{"compound": "Na2MgSn", "space_group": "P63/mmc", "method": "r2SCAN meta-GGA", "remark": "doubtful: it includes the strain energy of another functional's geometry", "formation energy [eV/atom]": -0.29}
{"compound": "H2CdTiO4", "space_group": "Pm", "method": "DFT (PBEsol)", "electron effective mass [m_e]": 1.59}
{"compound": "AgGaOS", "space_group": "Pmm2", "method": "r2SCAN+D3(BJ)", "density of states within about 0.2 eV of the Fermi level [states/eV per atom]": 0.075}
{"compound": "Cr2Se3", "space_group": "R-3", "method": "WC", "magnetic moment [μB/atom]": 0.00}
{"compound": "AlBN2", "space_group": "P3m1", "system": "under biaxial strain of -1% in the (0001) plane", "method": "DFT (PBEsol)", "strain normal to the (0001) plane [%]": 0.355}
{"compound": "Y2O3", "space_group": "R-3c", "system": "+1.5% biaxial (0001) strain at constant perpendicular cell length", "method": "DFT (PBE)", "static dielectric constant": 18.9, "experimental value": "Y2O3 (Ia-3): static permittivity = 15 (gate dielectric)"}
{"compound": "TaNb3As2P2", "space_group": "Cm", "method": "DFT (PBE)", "volume [Å³/atom]": 16.9}
{"compound": "Co3Cu3Sn2", "space_group": "Pmm2", "system": "+2.4% [100] uniaxial strain", "method": "SevenNet-0 (machine-learned potential)", "energy relative to the unstrained cell [meV/atom]": 2.095, "uniaxial stress, positive in tension [GPa]": 1.996}
{"compound": "Ti2W5", "space_group": "Fmmm", "system": "+2% [100] uniaxial strain", "method": "LAK", "density of states within about 0.2 eV of the Fermi level [states/eV per atom]": 0.757}
{"compound": "Mg2CdZnSe4", "space_group": "Pm", "system": "-2% [100] uniaxial strain", "method": "r2SCAN+D3(BJ)", "volume [Å³/atom]": 25.4}
{"compound": "HfNbCN", "space_group": "P3m1", "method": "DFT (PBE)", "density of states within about 0.2 eV of the Fermi level [states/eV per atom]": 0.175, "mean Fermi velocity [10⁵ m/s]": 4.671, "Drude plasma energy (mean over directions) [eV]": 3.237, "Drude plasma energy (in the basal plane) [eV]": 2.684, "Drude plasma energy (along c) [eV]": 4.128, "resistivity times mean free path, ρλ (mean over directions) [10⁻¹⁶ Ω m²]": 26.69}
{"compound": "W2Mo2SeTe7", "space_group": "Pm", "system": "under biaxial strain of +1% in the (001) plane", "method": "PBE+D3(BJ)", "volume [Å³/atom]": 24.3}
{"compound": "MgZnF4", "space_group": "I41/amd", "system": "at 5 GPa", "method": "PBE+D3", "remark": "doubtful", "hole mass (harmonic mean over directions) [m_e]": 2.323}
{"compound": "InNiPdSn", "space_group": "P3m1", "method": "DFT (PBEsol)", "density of states within about 0.2 eV of the Fermi level [states/eV per atom]": 0.515, "mean Fermi velocity [10⁵ m/s]": 5.712}
{"compound": "Pb2TiSnO6", "space_group": "P4/mmm", "method": "BLYP", "hole mass (harmonic mean over directions) [m_e]": 0.510}
{"compound": "wurtzite-derived ZnSiN2", "system": "under biaxial strain of +1% in the (001) plane", "method": "SevenNet-l3i5 (machine-learned potential)", "energy relative to the unstrained cell [meV/atom]": 2.866, "mean in-plane stress, positive in tension [GPa]": 4.266}
{"compound": "2H-CuInO2", "system": "under biaxial strain of -1% in the (0001) plane", "method": "PET-OMAD-S (machine-learned potential)", "remark": "without LO-TO splitting", "highest zone-center phonon [cm-1]": 707, "experimental value": "unstrained CuInO2 (3-layer polytype, R-3m): highest zone-centre phonon = 678 cm⁻¹ (powder, Raman)"}
{"compound": "TiWO5", "space_group": "Pm", "system": "at a pressure of 5 GPa", "method": "r2SCAN meta-GGA", "lattice constant a [Å]": 6.099, "lattice constant b [Å]": 3.685, "lattice constant c [Å]": 7.227, "density [g/cm³]": 6.379, "mean distance to the nearest neighbour [Å]": 1.852}
{"compound": "TaCrTiC", "space_group": "P-3m1", "system": "at a pressure of 15 GPa", "method": "AM05", "computed band gap [eV]": 0.00}
{"compound": "GeSSe", "space_group": "P3m1", "method": "PBE+D3(BJ)", "lowest optical phonon at the zone centre (negative if imaginary) [cm⁻¹]": 140.3}
{"compound": "Al2O3", "space_group": "R-3", "system": "under biaxial strain of +1.6% in the (0001) plane", "method": "DFT (PBEsol)", "energy relative to the unstrained cell [meV/atom]": 7.452, "mean in-plane stress, positive in tension [GPa]": 8.297}
{"compound": "Y2ScInN4", "space_group": "Cm", "method": "PET-OMAD-S (machine-learned potential)", "volume [Å³/atom]": 13.1}
{"compound": "Cd3F2Br4", "space_group": "I4/mmm", "system": "+2.4% biaxial strain in the (001) plane", "method": "r2SCAN meta-GGA", "volume [Å³/atom]": 31.4}
{"compound": "GeSb2Se2Te2", "system": "two-dimensional crystal", "method": "DFT (PBE)", "mean distance to the nearest neighbour [Å]": 2.876, "height between the outermost atoms [Å]": 10.95, "lattice constant a [Å]": 4.134, "mean distance from the Sb site to its 6 nearest neighbours [Å]": 3.037}
{"compound": "CuO", "space_group": "P42/mmc", "system": "on the lattice of AgO", "method": "DFT (PBEsol)", "elastic constant C44 [GPa]": -19.00}
{"compound": "GeSc2Te4", "space_group": "I-4m2", "method": "DFT (PBE)", "remark": "without LO-TO splitting", "highest zone-center phonon [cm-1]": 212}
{"compound": "PbGe2SiS5", "space_group": "Cm", "method": "DFT (PBE)", "volume [Å³/atom]": 23.0}
{"compound": "3R-WS2", "space_group": "R3m", "method": "DFT-LDA", "computed band gap [eV]": 0.88, "experimental value": "optical gap = 2.07 eV (3R)"}
{"compound": "Fe2Cu2InAl", "space_group": "P-6m2", "system": "at 5 GPa", "method": "PET-OMat-S (machine-learned potential)", "volume [Å³/atom]": 13.4}
{"compound": "VGe3", "space_group": "Pm-3n", "method": "SCAN", "remark": "doubtful", "volume [Å³/atom]": 16.1}
{"compound": "Ti4V2CN", "space_group": "P-3m1", "method": "PET-OMat-S (machine-learned potential)", "elastic constant C44 [GPa]": 26.88, "Poisson's ratio (Hill average)": 0.351, "longitudinal speed of sound in a polycrystal [km/s]": 6.505, "transverse speed of sound in a polycrystal [km/s]": 3.115, "elastic Debye temperature [K]": 441.9}
{"compound": "Pb2TeS5", "space_group": "C2/c", "method": "DFT (PBEsol)", "electron effective mass [m_e]": 0.30}